When Zr4H7O in P-43m is calculated with PBEsol (remark: doubtful), the N(E) within ~0.4 eV of E_F is 0.284 states/eV per atom.
Experimentally, InP (P63mc) has a band gap of 1.42 eV (nanostructure, 300 K, photoluminescence). When a neutral P vacancy in wurtzite InP in P63mc (36-atom cell) is calculated with HSE06+D3(BJ), the calculated largest energy gap near the Fermi level is 1.091 eV, the calculated HOMO-LUMO gap is 0.000 eV and the highest spin moment of any atom is 0.048 μ_B.
We ran PBEsol on Ge3Pt4SiTi4 in P-43m and found that its calculated electronic band gap is 0.9 eV.
We ran PBEsol on a neutral Mo vacancy in a sheet of MoTe2 (36-atom cell, Te-rich) and found that its formation enthalpy is 3.2 eV.
We ran r2SCAN on AsSZn(010) in Pnma (film thickness 5.5 Å) and found that its WF is 5.0 eV.
When HfZrS4 in P21/m is calculated with PET-OMAD-S (machine-learned potential), the mean atomic volume is 19 Å^3/atom.
When the point defect Va_V^× in wakefieldite (O4VY) (36-atom simulation cell, with respect to the elemental phases) is calculated with PBE (remark: doubtful: it includes the strain energy of another functional's geometry), the formation enthalpy is 12.3 eV.
We ran PET-OMat-S (machine-learned potential) on the point defect Vac_Ni^× in Al3CoNi2 in Cmmm (24-atom simulation cell, with respect to the elemental phases) and found that its formation enthalpy is 1.0 eV.
When CoGeNiSi(010) in Pmc21 (film thickness 11.8 Å) is calculated with PBEsol, the N(E) within ~0.2 eV of E_F is 0.381 states/eV per atom.
We ran LDA on Al2InSb3(11-20) in P3m1 (film thickness 6.6 Å) and found that its E_surf is 0.7 J m-2.
When K2PdBrCl3 in Amm2 is calculated with PBEsol (remark: doubtful), the hole eff. mass (directional harmonic avg.) is 3.388 m0.
We ran rSCAN on the point defect Ge_Si^× in GeSiW in Cmcm (36 atoms per supercell) and found that its N(E) within ~0.4 eV of E_F is 0.159 states/eV per atom.
When IKMgNiO6 in P312 is calculated with r2SCAN, the highest spin moment of any atom is 1.646 μ_B.
We ran rev-vdW-DF2 on a sheet of CdI2-type FeBr2 in P-3m1 (4 layers) and found that its N(E) within ~0.2 eV of E_F is 0.940 states/eV per atom, its near-E_F spin polarization is -100 % and its highest spin moment of any atom is 3.452 μ_B.
When Ge2S5Sc2 in P-3m1 is calculated with PBE0, the calculated electronic band gap is 2.1 eV.
We ran PBEsol on the (10-10) surface of TaNb2N3 in P-62m (13.4 Å film) and found that its N(E) within ~0.2 eV of E_F is 0.376 states/eV per atom.
When LaO3Y(11-20) in P3m1 (film thickness 5.7 Å) is calculated with PBE, the calculated electronic band gap is 2.5 eV.
We ran PBEsol on CdO3Sn in C2/m (remark: doubtful) and found that its static relative permittivity is 13.
Measurements on O2Si (phase not stated) find a mean surface energy of 0.2577 J/m² (powder, filler surface in air, sum of dispersion and polar components, gravimetric wetting measurement). When the (100) surface plane of stishovite (O2Si) in P42/mnm (film thickness 10.5 Å) is calculated with SevenNet-0 (machine-learned potential), the E_surf is 1.1 J m-2.
We ran PBEsol on CdGa2In2MgO8 in Cm and found that its mean atomic volume is 12 Å^3/atom.
When a slab cut parallel to the (0001) plane of Ag (ca. 7 Å thick, outermost silver exchanged for copper) is calculated with RPBE, the N(E) within ~0.2 eV of E_F is 0.360 states/eV per atom.
When Cd4LaNaP4(100) in P2/m (film thickness 7.0 Å) is calculated with HSE06@PBE, the electron affinity is 2.9 eV.
We ran PBE+D3(BJ) on a freestanding sheet of HfNbS4 in P2/m (1 ML) (remark: doubtful) and found that its N(E) within ~0.2 eV of E_F is 0.409 states/eV per atom.
When a sheet of InGa5Te5Se in Cm (1 layer) is calculated with LDA, the calculated electronic band gap is 1.3 eV.
When Mo3N4V in P63/mmc is calculated with PBEsol, the volumetric mass density is 8.643 g cm⁻³, the ⟨d_NN⟩ is 2.116 Å, the unit cell dimension a is 5.620 Å, the lattice parameter c is 5.546 Å and the average distance d_avg from V to the 6 nearest atoms is 2.099 Å.
We ran PBE on Co2GeLa in R-3m (remark: doubtful: it includes the strain energy of another functional's geometry) and found that its formation energy per atom is -0.3 eV per atom.
When Al3Co2FeNi2 in I4mm is calculated with revPBE (remark: doubtful: it includes the strain energy of another functional's geometry), the formation energy per atom is -0.5 eV per atom.
When CuInO2(11-20) in P3m1 (film thickness 3.5 Å) is calculated with MACE-MPA-0 (machine-learned potential), the E_surf is 0.4 J m-2.
We ran LDA on the (11-20) surface of PdCoOSe in R3m (9.5 Å film) (remark: doubtful: it includes the strain energy of another functional's geometry) and found that its E_surf is 0.5 J m-2.
When the point defect Zr_Ta in C3Hf2TaW in R3m (1/4 substitution) is calculated with PBE, the energy of substitution is -0.3 eV.
When the point defect Pb_Sr in F2Sr in I4/mmm (-2.25% biaxial strain in the (001) plane, 1/8 doping) is calculated with PBEsol, the energy of substitution is 4.9 eV.
We ran vdW-DF-C09 on Al2CoCu(010) in Pmc21 (film thickness 15.3 Å) (remark: doubtful: it includes the strain energy of another functional's geometry) and found that its E_surf is 2.2 J m-2.